Computed values

Crystal	Symmetry	Case	Method	Result	measured
trigonal lanthanum yttrium oxide (LaYO3)	P-3m1, #164	-1.6% biaxial strain in the (0001) plane	HSE06@PBE	calculated smallest direct gap 5.785 eV	-
tetragonal diiron arsenide	-	+1.5% biaxial strain in the (001) plane, other dimensions held	DFT-PBE	density of states within about 0.2 eV of the Fermi level 0.893 states/eV per atom; spin polarisation near the Fermi level -66.35 %; largest spin moment on one atom 2.607 μB; mean in-plane stress, positive in tension 3.710 GPa	unstrained Fe2As (P4/nmm): ordered moment 1.28 μB (for Fe, neutron diffraction)